{"compound": "zirconium titanium germanide (ZrTi3Ge2)", "space_group": "Fmm2", "system": "+1.6% uniaxial strain along [100]", "method": "GGA-PBEsol", "atomic volume [Å^3/atom]": 16.8}
{"compound": "silver aluminum lead sulfide (AgAlPbS4)", "space_group": "C2", "method": "r²SCAN", "atomic volume [Å^3/atom]": 24.6}
{"compound": "Hg4Se3S", "space_group": "P-1", "method": "r2SCAN+D3(BJ)", "atomic volume [Å^3/atom]": 26.8}
{"compound": "Sr6AgIn", "space_group": "I4/mmm", "system": "+1.5% uniaxial strain along [110]", "method": "MACE-MPA-0 (machine-learned potential)", "atomic volume [Å^3/atom]": 43.9}
{"compound": "scandium platinum antimonide (ScPt5Sb)", "space_group": "P4/mmm", "system": "at 4.5 GPa", "method": "HSE", "atomic volume [Å^3/atom]": 16.8}
{"compound": "PdCo2Si4", "space_group": "R-3m", "method": "r²SCAN", "atomic volume [Å^3/atom]": 13.3}
{"compound": "LiS (dilithium disulfide)", "space_group": "Fm-3m", "method": "BEEF-vdW", "atomic volume [Å^3/atom]": 16.0}
{"compound": "Ti4N3", "space_group": "I4/mmm", "method": "r²SCAN", "atomic volume [Å^3/atom]": 10.8}
{"compound": "double perovskite LiLa2RuO6", "system": "-2.4% biaxial strain in the (001) plane", "method": "r²SCAN", "atomic volume [Å^3/atom]": 11.9, "measured": "unstrained LiLa2RuO6 (P21/c): volume = 12.20 Å³/atom (diffraction)"}
{"compound": "niobium tin platinum sulfide (NbSnPtS6)", "space_group": "P3m1", "system": "at 1 GPa", "method": "DFT-LDA", "atomic volume [Å^3/atom]": 18.5}
{"compound": "La2Ni4GeSb3", "space_group": "P-4m2", "method": "mBEEF", "atomic volume [Å^3/atom]": 18.9}
{"compound": "Pd7Pb", "space_group": "Fm-3m", "system": "at 2 GPa", "method": "GFN1-xTB (tight binding)", "atomic volume [Å^3/atom]": 16.2}
{"compound": "yttrium cobalt germanide (YCoGe)", "space_group": "P63/mmc", "method": "r²SCAN", "remark": "doubtful: it relaxed to a cell whose proportions differ from the given one's by over 8%", "atomic volume [Å^3/atom]": 18.2}
{"compound": "intermetallic Nb2VNi", "space_group": "Ama2", "system": "+1.6% uniaxial strain along [010]", "method": "r²SCAN", "atomic volume [Å^3/atom]": 15.1}
{"compound": "CuS", "space_group": "F-43m", "method": "TM", "atomic volume [Å^3/atom]": 17.1, "measured": "CuS (P63/mmc): volume = 17.01 Å³/atom (diffraction)"}
{"compound": "PdNi7Si8", "space_group": "Cm", "method": "r²SCAN", "atomic volume [Å^3/atom]": 12.3}
{"compound": "phenacite-type trigermanium tetranitride", "system": "+2% biaxial strain in the (11-20) plane", "method": "GGA-PBEsol", "atomic volume [Å^3/atom]": 12.6}
{"compound": "magnesium chromium iron boride (MgCrFe2B4)", "space_group": "Pmmm", "method": "rVV10", "atomic volume [Å^3/atom]": 9.1}
{"compound": "V (vanadium metal)", "space_group": "P63/mmc", "method": "MACE-MPA-0 (machine-learned potential)", "atomic volume [Å^3/atom]": 13.5, "measured": "V (Im-3m): volume = 13.88 Å³/atom (diffraction)"}
{"compound": "intermetallic Ta5Fe", "space_group": "P4/mmm", "method": "r²SCAN", "atomic volume [Å^3/atom]": 16.9}
{"compound": "cobalt nickel germanide (Co6NiGe4)", "space_group": "P3m1", "method": "SevenNet-0 (machine-learned potential)", "atomic volume [Å^3/atom]": 12.4}
{"compound": "Mg2ZnCdSeTe3", "space_group": "Pm", "method": "r²SCAN", "atomic volume [Å^3/atom]": 31.0}
{"compound": "Sc2Ge2Se7", "space_group": "C2/m", "method": "GGA-PBEsol", "atomic volume [Å^3/atom]": 26.4}
{"compound": "barium gallium germanide (Ba5Ga5Ge)", "space_group": "P-6m2", "method": "PET-OMAD-S (machine-learned potential)", "atomic volume [Å^3/atom]": 28.8}